Task: estimate the PBE result for CdSeO3 (space group Pnma).
Answer: volume 12 Å³/atom
As measured, it has a volume of 13.43 Å³/atom (298 K, diffraction).

Task: estimate the PBE result for HfTiN2 (space group P4/mmm).
Answer: elastic Debye temperature θD 620.8 K

Q: What does PBEsol give for Al6As2PSb3 (space group Cm) (+0.75% shear deformation between [100] and [010])?
A: The average electron effective mass is 0.11 m0.

Task: estimate the CHGNet 0.3.0 (machine-learned potential) result for a 2D sheet of MoReS4 (+1.6% in-plane biaxial strain).
Answer: E_strained − E_unstrained 5.873 meV/atom and average in-plane stress σ2D (+ tensile, − compressive) 1.912 N/m

Q: What does HSE06 give for VMoCl6 (space group P-31m)?
A: The magnetic moment per atom is 0.6 Bohr magnetons per atom.

Task: estimate the PBE result for CoCu (space group P-6m2) (+1.6% biaxial strain in the (10-10) plane).
Answer: density of electronic states g(E) within roughly 0.2 eV on either side of the Fermi level 0.967 states/eV per atom, avg. Fermi velocity vF 3.324 10⁵ m/s, near-EF spin polarization -65.37 %, highest spin moment of any atom 1.634 μB, E_strained − E_unstrained 4.795 meV/atom and average of the two in-plane principal stresses (tension taken as positive) 4.246 GPa

Task: estimate the PBE result for SrNi2Ge2 (space group I4/mmm) (+1% uniaxial strain along [001]).
Answer: mean ε_trans -0.267 %

Q: What does r²SCAN give for B5P3Sb2 (space group R3m)?
A: The formation enthalpy is 0.0 eV per atom.